Simulation summary

Q: What does mBJ give for Li3LaAs2 [P-3m1]?
A: The calculated energy gap is 1.05 eV.

Q: What does DFT-PBEsol give for LiTlZrF6 [P312] (+1.5% biaxial strain in the (0001) plane)?
A: The calculated energy gap is 5.47 eV.

Q: What does DFT-PBEsol give for SrLaPd2 [P4/mmm]?
A: The calculated energy gap is 0.00 eV.

Task: estimate the GFN1-xTB (tight binding) result for SiN2 [Pa-3, cubic].
Answer: calculated energy gap 6.99 eV

Task: estimate the DFT-HSE06 result for Pd2Rb4As3P [Pm, monoclinic].
Answer: calculated energy gap 1.61 eV

Measurements on Sb2S2Se (alloy, Pnma) find a band gap of 1.42 eV (film, optical transmission).
Task: estimate the PBE0-1/3 result for Sb2S2Se [R-3m] (-2.25% biaxial strain in the (0001) plane, other dimensions held).
Answer: calculated energy gap 1.78 eV

Task: estimate the r²SCAN+SOC result for Li3Zn [P4/mmm].
Answer: calculated energy gap 0.00 eV

Q: What does DFT-HSE06 give for TaNbCo6 [Fm-3m] (+3% biaxial strain in the (110) plane, other dimensions held)?
A: The calculated energy gap is 0.00 eV.

Q: What does DFT-HSE06 give for PbGe5Si2 [Pmm2, orthorhombic] (remark: doubtful)?
A: The calculated energy gap is 0.40 eV.

Q: What does TM give for Cs2SeI4 [I4/mmm, tetragonal]?
A: The calculated energy gap is 1.67 eV.

Q: What does DFT-r2SCAN give for intermetallic IrAgCuAl [F-43m, cubic] (at the lattice parameters of IrPdCuAl)?
A: The calculated energy gap is 0.00 eV.

Task: estimate the DFT-HSE06 result for ScTaO4 [I-4m2] (-1.5% uniaxial strain along [001]).
Answer: calculated energy gap 3.68 eV